Task: estimate the hybrid DFT (HSE06) result for orthorhombic Al3GaSb2Bi2 (Fmm2, No. 42) (uniaxially strained by -1% along [010]).
Answer: softest optical mode frequency at q = 0 (negative if unstable) 54.18 cm⁻¹

Task: estimate the HISS+SOC result for Cu2PtIn (I4/mmm).
Answer: DOS within ~0.2 eV of EF 0.254 states/eV per atom and average Fermi velocity 12.95 10⁵ m/s

Task: estimate the AM05 result for tetragonal NiZnGa (P42/mmc, No. 131).
Answer: heat of formation -0.3 eV per atom

Q: What does hybrid DFT (HSE06) give for orthorhombic PtAu5 (Cmmm, No. 65) (-3.6% isotropic strain within the (100) plane)?
A: The calculated energy band gap is 0.0 eV.

Task: estimate the DFT-PBEsol result for chalcopyrite silver gallium ditelluride.
Answer: mass per unit volume 6.022 g/cm^3, average nearest-neighbor distance 2.663 Å, lattice constant a 6.271 Å, cell length c 12.14 Å and avg. distance from Ag to its 4 NNs 2.736 Å
As measured, it has a density of 6.05 g/cm³ (chalcopyrite, X-ray) and a = 6.29, c = 11.94 Å.

Task: estimate the DFT (r2SCAN) result for rhombohedral Ti2CuAl3 (R-3m, No. 166) (+2.25% isotropic strain within the (11-20) plane).
Answer: softest optical mode frequency at q = 0 (negative if unstable) 119.0 cm⁻¹

Task: estimate the r2SCAN+D3(BJ) result for trigonal Pt3S2Se2Te2 (P3m1, No. 156) (remark: without LO-TO splitting).
Answer: highest-frequency Γ mode without LO–TO splitting 295 cm⁻¹

Task: estimate the DFT (r2SCAN) result for orthorhombic K2PdS2 (Immm, No. 71).
Answer: softest optical mode frequency at q = 0 (negative if unstable) 88.91 cm⁻¹

Task: estimate the DFT-PBEsol result for trigonal MgZnSe2 (P3m1, No. 156) (remark: without LO-TO splitting).
Answer: highest-frequency Γ mode without LO–TO splitting 292 cm⁻¹

Task: estimate the DFT (r2SCAN) result for orthorhombic ditantalum pentoxide (Pmmn, No. 59) (uniaxially strained by +1% along [001]).
Answer: maximum zone-centre phonon frequency ω_max of the modelled cell 1003 cm⁻¹, elastic strain energy 1.331 meV/atom and σ_uniaxial (tensile > 0) 2.948 GPa

Task: estimate the DFT (r2SCAN) result for monoclinic CdZn3W4O16 (P2, No. 3) (+2% (100) biaxial strain, out-of-plane dimension fixed).
Answer: average nearest-neighbor distance 1.883 Å and shortest O–neighbor distance in the first coordination shell 1.783 Å

Task: estimate the DFT (r2SCAN) result for orthorhombic ZrSi2CGe2 (Imm2, No. 44).
Answer: calculated energy band gap 0.0 eV

Task: estimate the PBEsol+DMFT result for W3Ru (Immm).
Answer: maximum PM-phase persistent d-shell moment 0.167 Bohr magnetons, largest instantaneous d-electron local moment 1.548 Bohr magnetons and quasiparticle mass enhancement 1.087

Task: estimate the GAM result for monoclinic Fr2AgAuS2 (C2/m, No. 12).
Answer: average high-frequency dielectric constant 4.074 and long-wavelength index of refraction (isotropic average) 2.018

Q: What does AM05 give for tetragonal MgY2Cd (P4mm, No. 99)?
A: The atomic volume is 26 Å3/atom.

Task: estimate the DFT (LDA) result for LaYBi2O4Se2 (Amm2).
Answer: electron effective mass m* 0.22 m₀

Task: estimate the AM05 result for rhombohedral Zr2VAl3 (R-3m, No. 166).
Answer: net magnetic moment μ 0.0 Bohr magnetons per atom

Q: What does MACE-MPA-0 (machine-learned potential) give for rhombohedral Cu3In4 (R-3m, No. 166) (remark: without LO-TO splitting)?
A: The highest-frequency Γ mode without LO–TO splitting is 133 cm⁻¹.

Task: estimate the DFT (r2SCAN) result for PtSiGe (Pmn21).
Answer: lattice constant a 2.889 Å, b lattice parameter 5.695 Å, cell length c 6.136 Å, mass per unit volume 9.731 g/cm^3 and average nearest-neighbor distance 2.425 Å

Q: What does DFT (r2SCAN) give for orthorhombic V5Ni (Cmmm, No. 65)?
A: The softest optical mode frequency at q = 0 (negative if unstable) is 143.5 cm⁻¹.

Task: estimate the DFT (r2SCAN) result for tetragonal MgZnO2 (I-42d, No. 122).
Answer: heat of formation -2.2 eV per atom

Task: estimate the WC result for TiMo2Cr (P4/mmm).
Answer: atomic volume 14 Å3/atom

Task: estimate the r2SCAN+rVV10 result for PbSc2RuO6 (R3) (+2% biaxial strain in the (0001) plane).
Answer: maximum site-projected spin moment 1.286 Bohr magnetons, elastic strain energy 7.927 meV/atom and avg. in-plane stress (+ = tension) 5.148 GPa

Task: estimate the PET-MAD-S 1.6 (machine-learned potential) result for hexagonal Ba2Ag8ZnHg (P-6m2, No. 187).
Answer: softest optical mode frequency at q = 0 (negative if unstable) 44.47 cm⁻¹